Crystal & Space group & Theory & Computed energy gap [eV] & observed \\
\hline
CsLi2As & R-3m & r2SCANh & 1.3 & - \\
arsenopyrite-type rhodium diphosphide & - & HSE06 & 0.9 & band gap 1.0 eV (298 K, one-figure value compiled from Landolt-Börnstein) \\
Y2Ru2BeB3 & Pc & r²SCAN & 0.0 & - \\
trisodium orthovanadate (Na3VO4) & P-43n & HSE06 & 5.4 & - \\
Ca3SbCl3 & Pm-3m & GW (G0W0 from HSE06) & 4.0 & - \\
NaAgSnSe2 & P-3m1 & HSEsol & 0.0 & - \\
Na3CdNi4O8 & C2/m & r²SCAN & 0.0 & - \\
B4CO4 & Cc & HSE06 & 8.3 & - \\
CaHBO3 & P21 & r2SCAN+rVV10 & 5.2 & - \\
lithium iodide (LiI) & P63/mmc & HSE06 & 5.2 & LiI (Fm-3m): band gap 6.0 eV \\
CsC8P & Pnma & r2SCAN+rVV10 & 0.2 & - \\
2H-tungsten(IV) selenide & P63/mmc & DD-r2SCANH with spin-orbit coupling & 1.5 & band gap 1.2 eV (2H) \\
Rb2Bi2(SeO3)3F2 & Cm & r²SCAN & 3.8 & - \\
Cs2Au2Hg & I4/mmm & PBE & 1.0 & - \\
antifluorite dipotassium monosulfide & - & DD-r2SCANH & 4.8 & - \\
lithium aluminum diselenide (LiAlSe2) & I-42d & DD-RSH-CAM with spin-orbit coupling & 4.6 & LiAlSe2 (Pna21): band gap 3.6 eV (powder, optical band gap) \\